[DFT-LDA] hexagonal Fe3Ge2 (P-6m2, No. 187): cell volume per atom = 13 Å³ per atom
[MEAM (force field)] tetragonal PtNi2 (I4/mmm, No. 139), uniaxial [110] strain of +1.6% (remark: doubtful: it relaxed to a cell whose proportions differ from the given one's by over 8%): cell volume per atom = 13 Å³ per atom
[GGA-PBEsol] tetragonal HfGeSi2O8 (I-4m2, No. 119): cell volume per atom = 10 Å³ per atom
[SevenNet-l3i5 (machine-learned potential)] tetragonal Ca3Hg2 (P4/mbm, No. 127): cell volume per atom = 31 Å³ per atom
[GGA-PBEsol] hexagonal Zr3Al3C5 (P63/mmc, No. 194), under an applied pressure of 1.5 GPa: cell volume per atom = 12 Å³ per atom
[GFN1-xTB (tight binding)] orthorhombic GeSiC (Imm2, No. 44), +2% biaxial strain parallel to (001): cell volume per atom = 16 Å³ per atom
[DFT-LDA] GaS (P63mc): cell volume per atom = 21 Å³ per atom; vs observed: GaS (P63/mmc): volume = 21.57 Å³/atom (diffraction)
[MACE-MPA-0 (machine-learned potential)] wurtzite AlN (P63mc), +0.5% biaxial strain in the (10-10) plane: cell volume per atom = 11 Å³ per atom; vs observed: unstrained AlN (P63mc): volume = 10.43 Å³/atom (diffraction)
[SevenNet-l3i5 (machine-learned potential)] B2 CuZn: cell volume per atom = 13 Å³ per atom; vs observed: volume = 12.77 Å³/atom (diffraction)
[r2SCAN meta-GGA] trigonal BaSr2Ti3O9 (P-3m1, No. 164): cell volume per atom = 12 Å³ per atom
[PET-OMAD-S (machine-learned potential)] orthorhombic ordered Ge1.5Si1.5N4 (Imm2, No. 44): cell volume per atom = 9 Å³ per atom
[GGA-PBE] orthorhombic W3GeSi5 (Fmm2, No. 42): cell volume per atom = 14 Å³ per atom
[PBE+U] NaGdCl4 (P-1): cell volume per atom = 27 Å³ per atom
[SevenNet-l3i5 (machine-learned potential)] CoAsO3 (R3c): cell volume per atom = 13 Å³ per atom
[PET-MAD-S 1.6 (machine-learned potential)] monoclinic Pb4SSe2Te (C2/m, No. 12), uniaxial [010] strain of -1%: cell volume per atom = 30 Å³ per atom
[DFT-LDA] Au3Ag3Sn2 (Amm2), -3.6% biaxial strain in the (001) plane: cell volume per atom = 18 Å³ per atom
[GGA-PBEsol] monoclinic Cs2Cu2Cl3Br3 (Cm, No. 8), uniaxial [010] strain of +0.8%: cell volume per atom = 28 Å³ per atom
[MACE-MPA-0 (machine-learned potential)] rhombohedral Ti2Nb3N5 (R-3m, No. 166), +0.5% biaxial strain parallel to (11-20): cell volume per atom = 10 Å³ per atom
[DFT-LDA] trigonal ordered ZnSe0.5Te0.5 (P3m1, No. 156): cell volume per atom = 25 Å³ per atom
[GGA-PBEsol] trigonal Pb7Sn (P3m1, No. 156): cell volume per atom = 40 Å³ per atom
[GGA-PBE] tetragonal Sr2PbTi3O9 (P4/mmm, No. 123), under an applied pressure of 8 GPa: cell volume per atom = 12 Å³ per atom
[r2SCAN meta-GGA] monoclinic Ni3PtSi4 (Pm, No. 6): cell volume per atom = 13 Å³ per atom
[MS2] CsCu3S2 (P-3m1): cell volume per atom = 27 Å³ per atom
[PET-MAD-S 1.6 (machine-learned potential)] Rb2LiBiCl6 (P4/mmm): cell volume per atom = 30 Å³ per atom